{"formula": "demicheleite-(Cl) (BiSCl)", "sg": "Pnma, no. 62", "expt.": "density 6.04 g/cm³ (298 K, X-ray), formation enthalpy -207.5 kJ/mol (powder, 298 K, decomposition pressure measurements)", "xc": "r2SCAN+rVV10", "convex hull distance ΔE_hull [meV per atom]": 0.0, "cohesive energy E_c [eV/atom]": 3.14, "calculated density [g/cm^3]": 5.95, "formation energy per atom including spin-orbit coupling [eV/atom]": -0.724}